Simulation summary

Formula & Symmetry & System & Theory & Theoretical minimum direct band gap [eV] & experiment \\
\hline
Mo$_{3}$Bi$_{2}$O$_{12}$ & P2$_{1}$/c & - & vdW-DF-cx & 2.45 & band gap = 2.88 eV \\
Sn$_{2}$ZnSr$_{2}$OS$_{6}$ & P$\bar{4}$2$_{1}$m & - & HSE06+D3 & 3.26 & band gap = 3.52 eV (tetragonal) \\
GaLiSe$_{2}$ & Pna2$_{1}$ & at the r2SCAN geometry & TASK & 3.62 & band gap = 3.34 eV (single crystal, 298 K) \\
Zn$_{2}$MoO$_{7}$Te & P2$_{1}$ & at the r2SCAN geometry & r2SCAN0 & 5.80 & - \\
Pb$_{5}$P$_{3}$O$_{12}$Cl & P6$_{3}$/m & - & PBE & 3.59 & - \\
melilite-type CdSr$_{2}$Ge$_{2}$OS$_{6}$ & - & - & HSE06+D3 & 3.80 & band gap = 2.95 eV (optical) \\
IrS$_{2}$ & Pnma & - & r2SCAN, corrected for spin-orbit coupling & 0.73 & optical gap = 0.9 eV (298 K) \\
EuCdGeS4 & Ama2 & on the r2SCAN structure & LC-ωPBE & 7.18 & band gap = 2.5 eV (orthorhombic) \\
Ruddlesden–Popper Ti$_{2}$Sr$_{3}$O$_{7}$ & - & - & r2SCANh & 3.49 & - \\
SrHI$_{3}$O$_{9}$ & P2$_{1}$/c & - & r2SCAN+D3 & 3.67 & - \\
Bi$_{12}$SiO$_{20}$ & I23 & - & B3LYP & 4.30 & - \\
chalcopyrite AlAgTe$_{2}$ & - & geometry optimized at the r²SCAN+rVV10 level & DD-RSH-CAM with spin-orbit coupling & 2.28 & band gap = 2.2 eV (chalcopyrite) \\
Al$_{6}$BeO$_{10}$ & P2$_{1}$/c & - & r2SCAN+D3 & 6.48 & - \\
rhombohedral Sb$_{2}$Te$_{3}$ & - & - & r2SCANh & 0.84 & - \\
ZrCuRbSe$_{3}$ & Cmcm & geometry optimized at the r²SCAN+rVV10 level & HISS & 1.32 & band gap = 0.95 eV (diffuse reflectance) \\
half-Heusler PtYSb & - & at the r2SCAN geometry & HISS & 0.98 & band gap = 0.16 eV (high-temperature resistivity) \\
ilmenite TiNiO$_{3}$ & R$\bar{3}$ & - & HSE06 & 4.41 & - \\
Ba3Zr2S7 & P42/mnm & on the r2SCAN+rVV10 structure & G0W0 from r2SCAN & 1.97 & band gap = 1.28 eV (single crystal, 295 K, photoluminescence peak) \\
alpha-GeS & - & geometry optimized at the r²SCAN+rVV10 level & HISS & 1.94 & smallest direct gap = 1.59 eV (single crystal, 295 K, photoreflectance) \\
Al$_{3}$Na$_{5}$F$_{14}$ & P4/mnc & - & r2SCAN & 7.83 & - \\
BaPdI$_{4}$O$_{12}$ & P1 & at the r2SCAN geometry & r2SCAN0 & 4.97 & band gap = 1.97 eV (UV-vis diffuse reflectance) \\
orpiment (As$_{2}$S$_{3}$) & - & - & HSEsol & 2.92 & As2S3 (phase not stated): smallest direct gap = 2.9 eV (single crystal, optical absorption and reflectivity) \\
1T-SnSe2 & P-3m1 & - & PBE0 & 2.54 & smallest direct gap = 1.62 eV (CdI2 type, single crystal, 300 K, forbidden direct transitions, optical absorption edge) \\
CdCl2-type CoCl$_{2}$ & - & - & PBE0 & 5.08 & optical gap = 3.35 eV (single crystal, charge-transfer absorption edge) \\
GaLiO$_{2}$ & Pna2$_{1}$ & at the r2SCAN geometry & CAM-B3LYP & 8.25 & band gap = 5.6 eV (powder, optical band gap) \\
Nb$_{2}$K$_{4}$S$_{11}$ & Pca2$_{1}$ & - & HSE06+D3 & 2.26 & - \\
CoBr2 & P-3m1 & - & r2SCAN+rVV10 & 1.55 & CoBr2 (P-3m1): band gap = 3.0 eV (film, 1 layer, scanning tunnelling spectroscopy) \\
In$_{6}$S$_{7}$ & P2$_{1}$/m & at the r2SCAN geometry & LC-ωPBE & 5.01 & band gap = 0.64 eV (single crystal, electrical conductivity and Hall coefficient against temperature) \\
In$_{4}$Ba$_{5}$Te$_{4}$S$_{7}$ & Imm2 & - & B3LYP & 2.30 & band gap = 2.13 eV (optical absorption edge) \\
Bi$_{2}$SrO$_{6}$ & P$\bar{3}$1m & at the r2SCAN geometry & r2SCAN0 & 3.87 & - \\
CuBaSF & P4/nmm & at the r2SCAN geometry & r2SCAN0 & 3.69 & band gap = 3.2 eV (optical measurement) \\
Tl2CeP2S7 & P21/c & - & HSEsol & 3.13 & - \\